Calculated properties

- LaCrIr [P2_1, No. 4]: PBE largest atomic spin magnetic moment 2.330 μ_B
- V3Ga2C [P4132]: PBE largest atomic spin magnetic moment 0.000 μ_B
- EuRe2SiC [Cmcm, No. 63]: PBE+U largest atomic spin magnetic moment 6.620 μ_B
- Tl5VO5 [C2/m]: r2SCAN largest atomic spin magnetic moment 0.000 μ_B
- FeTaO4 [P2/c, No. 13]: PBEsol largest atomic spin magnetic moment 3.969 μ_B, energy per atom referenced to the P21/c structure -40.82 meV atom⁻¹ [expt.: FeTaO4 (P42/mnm): ordered moment = 2.96 μB (for Fe, 77 K)]
- EuGa2B2O7 [Cmcm]: PBE+U largest atomic spin magnetic moment 6.740 μ_B
- MnTiO3-II, at 2 GPa: r2SCAN largest atomic spin magnetic moment 4.423 μ_B [expt.: MnTiO3 (R3c) at ambient pressure: ordered moment = 3.9 μB (for Mn, 2 K, neutron diffraction)]
- 6H-perovskite Ba3FeIr2O9: PBE+U largest atomic spin magnetic moment 4.210 μ_B
- ZnCr2Se4 [Fd-3m]: HSEsol largest atomic spin magnetic moment 3.213 μ_B [expt.: ordered moment = 3 μB (for Cr, 4.2 K)]
- Sr2MnVO6 [Pmm2, No. 25], on the lattice of Ba2MnVO6: HSE06 largest atomic spin magnetic moment 3.264 μ_B
- LiYCo6O8 [R3, No. 146]: r2SCAN largest atomic spin magnetic moment 2.530 μ_B
- Fe4O3F5 [Amm2, No. 38], -1.5% uniaxial strain along [010]: PBEsol largest atomic spin magnetic moment 3.738 μ_B